Crystal, Symmetry, Method, Atomic volume [A^3/atom], experiment
trigonal mercury(I) bromide, P-3m1, r2SCAN+rVV10, 30.6, HgBr (I4/mmm): volume 30.00 Å³/atom (diffraction)
KAuF2, R-3m, DFT (r2SCAN), 21.9, -
orthorhombic B12ReW2, Cmcm, DFT (r2SCAN), 8.2, -
tetragonal CuNaTe, P4/nmm, hybrid DFT (HSE06), 23.0, volume 22.73 Å³/atom (diffraction)
monoclinic vanadia, C2, r2SCAN+rVV10, 11.5, "V2O5 (Pmmn): volume 12.80 Å³/atom (292 K, diffraction)"
hexagonal HgSnSr, P63mc, DFT (r2SCAN), 29.2, -
hexagonal BaNaSb, P63/mmc, DFT (PBE), 35.5, -
tetragonal Li2O4ZnZr, I-4m2, DFT (r2SCAN), 9.9, -